First-principles data

At the DFT (PBEsol) level, PtAu₂In (space group P4/mmm, No. 123) (remark: doubtful) shows a phonon-limited in-plane resistivity ρab at room temperature of 15.01 micro-ohm cm, a phonon-limited electrical resistivity ρc at room temperature of 28.46 micro-ohm cm, an EPC constant λ of 0.572 and an electronic MFP λe (T = 300 K) of 6.890 nm.
According to r2SCAN meta-GGA, Ru₇Al (space group P6̄m2, No. 187) has a phonon-limited in-plane resistivity ρab at room temperature of 10.13 micro-ohm cm, a phonon-limited electrical resistivity ρc at room temperature of 27.68 micro-ohm cm, an EPC constant λ of 0.473 and an electronic MFP λe (T = 300 K) of 7.130 nm.
According to r2SCAN meta-GGA, SrCaPtAl (space group R3m) has a phonon-limited in-plane resistivity ρab at room temperature of 27.23 micro-ohm cm, a phonon-limited electrical resistivity ρc at room temperature of 41.94 micro-ohm cm, an EPC constant λ of 0.447 and an electronic MFP λe (T = 300 K) of 6.041 nm.
According to DFT (PBEsol), Mo₂AuC (space group R3̄m, No. 166) (in the Nb₂AuC lattice) has a phonon-limited in-plane resistivity ρab at room temperature of 44.72 micro-ohm cm, a phonon-limited electrical resistivity ρc at room temperature of 39.74 micro-ohm cm, an EPC constant λ of 0.796 and an electronic MFP λe (T = 300 K) of 2.601 nm.
According to r2SCAN meta-GGA, RuCuAl₂ (space group P6₃mc, No. 186) has a phonon-limited in-plane resistivity ρab at room temperature of 20.78 micro-ohm cm, a phonon-limited electrical resistivity ρc at room temperature of 33.50 micro-ohm cm, an EPC constant λ of 0.550 and an electronic MFP λe (T = 300 K) of 5.521 nm.
According to r2SCAN meta-GGA, HfZrSnC (space group P63mc) has a phonon-limited in-plane resistivity ρab at room temperature of 14.20 micro-ohm cm, a phonon-limited electrical resistivity ρc at room temperature of 29.02 micro-ohm cm, an EPC constant λ of 0.362 and an electronic MFP λe (T = 300 K) of 9.047 nm.
According to DFT (PBEsol), IrAu₃ (space group I4/mmm, No. 139) (in the IrPt₃ lattice) has a phonon-limited in-plane resistivity ρab at room temperature of 9.085 micro-ohm cm, a phonon-limited electrical resistivity ρc at room temperature of 11.38 micro-ohm cm, an EPC constant λ of 0.226 and an electronic MFP λe (T = 300 K) of 10.82 nm.
As measured, Ti2AlC (P63/mmc) has a resistivity of 36 μΩ cm (295 K) and a resistivity of 22.6 μΩ cm (298 K, electrical conductivity). According to DFT (PBEsol), Ti2AlC MAX phase (space group P63/mmc) has a phonon-limited in-plane resistivity ρab at room temperature of 8.361 micro-ohm cm, a phonon-limited electrical resistivity ρc at room temperature of 34.09 micro-ohm cm, an EPC constant λ of 0.151 and an electronic MFP λe (T = 300 K) of 15.94 nm.